Compound & Space group & Method & C13 [GPa] & C33 [GPa] & C44 [GPa] & Hill-averaged Poisson ratio & Speed of sound (longitudinal, polycrystalline) [km/s] & Transverse sound velocity v_t of the polycrystalline aggregate [km/s] & measured \\
\hline
rhombohedral magnesium metasilicate (MgSiO3) & R32, rhombohedral & PBEsol & 107.7 & 457.9 & 129.7 & 0.251 & 10.08 & 5.812 & MgSiO3 (Pnma): transverse speed of sound 6.49 km/s (polycrystal, Brillouin scattering); MgSiO3 (orthorhombic): Poisson's ratio 0.216 (single crystal, 298 K, Hill average from single-crystal elastic constants, Brillouin scattering); MgSiO3 (perovskite, Pnma): longitudinal speed of sound 11.1 km/s (298 K) \\
tetragonal MgCdSi2P4 & I-4, tetragonal & HISS & 70.60 & 110.8 & 61.55 & 0.283 & 6.814 & 3.750 & - \\